a thermal average over PBEsol's bands (fitted to HSE06's) predicts that Cd2HgS3 (Cc) has an electrons' conductivity mass on HSE06's bands of 0.149 mₑ. r2SCAN meta-GGA gives CuIn2PS2 (I-4m2) a density of 4.74 g/cm³, an energy above competing phases of 16 meV/atom and a cohesive energy of 3.53 eV/atom. DFT (PBEsol) predicts that the (20-1) HfMoO4 surface (C2/m) has a work function of 5.04 eV. r2SCAN meta-GGA predicts that Ti8N5 (R-3m) has a calculated band gap of 0.00 eV. r2SCAN meta-GGA predicts that ilmenite magnesium metatitanate has a volume of 10.2 Å³/atom. Measurements on it find a volume of 10.25 Å³/atom (diffraction). r2SCAN meta-GGA gives orthorhombic Sr2Ge (Pnma) a volume of 33.7 Å³/atom. Measurements on it find a volume of 33.67 Å³/atom (diffraction). r²SCAN+rVV10 gives the (120) gamma-barium pentafluoroaluminate surface a surface energy of 0.62 J/m2. r2SCAN meta-GGA predicts that Ca3Ga2N4 (C2/c) has a lattice thermal conductivity in r2SCAN at 300 K in the best direction of 5.68 W/(m K). Boltzmann transport with scattering in proportion to the density of states (r²SCAN's bands fitted to HSE06's, with spin-orbit coupling) gives cadmium diphosphide (P6_3/mmc) a Seebeck coefficient without doping at 600 K, with scattering in proportion to the density of states of -25 μV/K, a Seebeck coefficient with 10²¹ electrons per cm³ at 600 K, with scattering in proportion to the density of states of -19 μV/K and a Seebeck coefficient with 10²¹ holes per cm³ at 600 K, with scattering in proportion to the density of states of 15 μV/K. r²SCAN, harmonic predicts that O8Sr6Zr (Fm-3m) has a top of the phonon spectrum by r2SCAN of 571 cm⁻¹, a lowest phonon among the waves that double the cell (negative if imaginary) by r2SCAN of 69 cm⁻¹, a ratio of the lowest phonon gap's upper edge to its lower (1 if there is no gap) by r2SCAN of 1.08 and a harmonic heat capacity per volume at 298 K by r2SCAN of 2.055 MJ/(m³·K). r2SCAN meta-GGA predicts that MoNb8Ti2 (C2/m) has a width of the hyperbolic range of photon energy of 0.00 eV, a chroma C* of 2, a lightness L* of 79, a redness a* of 2, a yellowness b* of 0.0 and a least plasma energy over polarisations of 4.45 eV. r2SCAN meta-GGA predicts that the (201) Cd4F6O surface (P4_2/nmc) has a surface energy of 0.57 J/m2.